DFT results

LDA (VWN) run on CoCuAl [P3m1, trigonal] finished: total magnetic moment per atom = 0.26 μB per atom
vdW-DF-C09 run on ordered NbAs0.5P0.5 [Imm2, orthorhombic], under biaxial strain of +1.6% in the (001) plane finished: volume per atom = 16.9 Å3/atom
rVV10 run on A15 Cr3Pt, initialized in the P42/mmc phase finished: E_f = 0.03 eV atom⁻¹
optB88-vdW run on MoSiC2 [R3m, rhombohedral] finished: calculated band-gap energy = 0.00 eV
DFT (r2SCAN) run on AgAuO [P4/mmm, tetragonal] finished: volume per atom = 16.0 Å3/atom
PBE0@PBE run on ordered In0.5Al0.25Ga0.25N [P3m1, trigonal], under uniaxial strain of +1.6% in the [11-20] direction finished: calculated band-gap energy = 2.31 eV
revPBE run on perovskite Ti3AlC finished: volume per atom = 14.8 Å3/atom
DFT (PBEsol) run on SnHfO4 [Cmmm, orthorhombic] (remark: without LO-TO splitting) finished: highest Γ-point phonon frequency = 762 1/cm
SCAN run on Fe2Co [R32, rhombohedral], under biaxial strain of -0.75% in the (0001) plane finished: calculated band-gap energy = 0.00 eV
DFT (PBEsol) run on HgCoO2 [R3m, rhombohedral] (remark: not the ground state) finished: E_f = -0.45 eV atom⁻¹
PET-OMAD-S (machine-learned potential) run on hexagonal diamond Si [P63/mmc] finished: volume per atom = 20.0 Å3/atom [measured: Si (Fd-3m): volume 20.02 Å³/atom (300 K, diffraction)]
DFT (PBE) run on Ba2LaSbO6 [R-3, rhombohedral], under biaxial strain of +1% in the (0001) plane finished: (0001) out-of-plane strain = -0.929 %
EAM (force field) run on FeNi7 [Fm-3m, cubic] finished: lowest optical phonon frequency at Γ (imaginary shown as negative) = 127.2 1/cm
PBE+U run on Gd2Fe15Cu2 [R-3m, rhombohedral] finished: unit cell dimension a = 8.477 Å, c lattice constant = 12.21 Å
vdW-DF-cx run on ordered Sr0.5Ca0.5SnO3 [P4/mmm, tetragonal] finished: E_f = -2.26 eV atom⁻¹
DFT (PBEsol) run on ordered Ge0.5Si0.5O2 [Cmmm, orthorhombic], under uniaxial strain of +2% in the [010] direction finished: calculated band-gap energy = 2.50 eV
r2SCAN+rVV10 run on BiSbS3 [R3m, rhombohedral] finished: volume per atom = 25.2 Å3/atom
DFT (PBE) run on Ge3Si3N8 [Pm], +0.75% biaxial strain in the (100) plane finished: unit cell dimension a = 7.846 Å, b lattice parameter = 3.037 Å, c lattice constant = 7.957 Å, theoretical density = 4.191 g/cm³, mean distance to the closest neighbouring atom = 1.776 Å, shortest Ge–neighbor distance in the first coordination shell = 1.829 Å
DFT (r2SCAN) run on Ta2PbSiGe4 [P-42m, tetragonal], under biaxial strain of -2% in the (001) plane finished: density of states within about 0.2 eV of the Fermi energy = 0.630 states/eV per atom
DFT (PBE) run on Ti5ZrN6 [P-3m1, trigonal] finished: theoretical density = 5.727 g/cm³, mean distance to the closest neighbouring atom = 2.144 Å, unit cell dimension a = 3.047 Å, c lattice constant = 14.95 Å, avg. NN distance at the Ti site (6 neighbors) = 2.137 Å
DFT (PBE) run on InLiO [P-42m, tetragonal] finished: E_f = -0.94 eV atom⁻¹
MACE-MPA-0 (machine-learned potential) run on marcasite-type osmium diphosphide, ε = +2% along [100], all other strain components zero finished: energy relative to the unstrained structure = 7.215 meV per atom, stress along the uniaxial loading direction (positive for tension) = 7.670 GPa
PET-OMat-S (machine-learned potential) run on ordered Ta0.5Nb0.5P2 [Cm, monoclinic], under uniaxial strain of +0.75% in the [100] direction finished: energy relative to the unstrained structure = 0.728 meV per atom, stress along the uniaxial loading direction (positive for tension) = 1.923 GPa
DFT (r2SCAN) run on ZnSnBr6, nanosheet finished: ionization potential = 7.55 eV
DFT (PBEsol) run on BaAlGeH [P3m1, trigonal] finished: E_f = -0.58 eV atom⁻¹
HSE06@PBE run on YAl7N8 [Cmmm, orthorhombic] finished: calculated band-gap energy = 4.56 eV
LDA (VWN) run on filled skutterudite LaOs4Sb12, pressure: 8 GPa (remark: doubtful) finished: density of states within about 0.4 eV of the Fermi energy = 0.308 states/eV per atom
AM05 run on AlN (aluminium nitride) finished: volume per atom = 10.5 Å3/atom [measured: volume 10.43 Å³/atom (diffraction)]
PBE+U run on GdAu9Si2 [I41/amd, tetragonal] finished: total magnetic moment per atom = 0.00 μB per atom
DFT (PBE) run on CdHgPCl [Pmm2], +2.4% biaxial strain in the (010) plane, other dimensions held finished: electron effective mass = 0.19 mₑ
rigid-ion Morse (force field) run on Ba4CaZr5O15 [Cmmm], +1% uniaxial strain along [001] finished: energy relative to the unstrained structure = 1.549 meV per atom, stress along the uniaxial loading direction (positive for tension) = 3.351 GPa
DFT (PBE) run on ordered In0.5Ga0.125Al0.375N [Cm, monoclinic], +1% biaxial strain parallel to (001), zero out-of-plane strain finished: electron effective mass = 0.12 mₑ